DFT results

formula & symmetry & case & method & remark & result & experiment \\
\hline
CrAs & I4$_{1}$md & using the VAs cell parameters & DFT-HSE06 & - & calculated band gap 0.0 eV & unstrained CrAs (Pnma): band gap 0 eV (a metal, no gap) \\
TaCoGa$_{2}$ & Cmcm & - & DFT-PBEsol & - & bulk modulus 188 GPa & - \\
Cu$_{2}$GeP$_{2}$ & I-42d & using the Cu$_{2}$SiP$_{2}$ cell parameters & DFT-r2SCAN & - & reflectance at 589 nm 46.83 %; refractive index at 589 nm 5.149; extinction coefficient at 589 nm 0.960; refractive index at 193 nm 1.718; extinction coefficient at 193 nm 2.412 & - \\
MnPdGa$_{2}$ & P4/mmm & - & MACE-MPA-0 (machine-learned potential) & not the ground state & elastic constant C44 55.93 GPa; Poisson's ratio (Hill average) 0.396; longitudinal speed of sound in a polycrystal 4.088 km/s; transverse speed of sound in a polycrystal 1.699 km/s; elastic Debye temperature 234.9 K & - \\
Li$_{4}$OBr$_{2}$ & I4/mmm & biaxial ε$_{∥}$ = +1%, (110) plane & DFT-r2SCAN & - & mean electron effective mass 0.45 m_e & - \\
LaPd & Pnma & - & BEEF-vdW & - & volume 26 Å³/atom & - \\
Ti$_{2}$Cu$_{7}$ & C2/m & - & MACE-MPA-0 (machine-learned potential) & - & bulk modulus 136 GPa & - \\
BaSrCuAsO & P-1 & - & r2SCAN+D4 & - & volume 23 Å³/atom & - \\
YClAt$_{2}$ & R3m & - & r2SCAN+rVV10 & - & formation energy -1.8 eV/atom & - \\
NiCu$_{4}$Al$_{5}$ & P3m1 & - & PET-OMat-S (machine-learned potential) & - & bulk modulus 111 GPa & - \\
La$_{2}$YO$_{2}$ & I4/mmm & - & DFT (LDA) & - & density of states within about 0.2 eV of the Fermi level 1.629 states/eV per atom & - \\
Hf2ReS3Se3 & Cm & +1% biaxial strain in the (001) plane & r2SCAN+D3(BJ) & - & longest distance from S to its first shell of neighbours 2.605 Å; strain normal to the (001) plane -0.357 % & - \\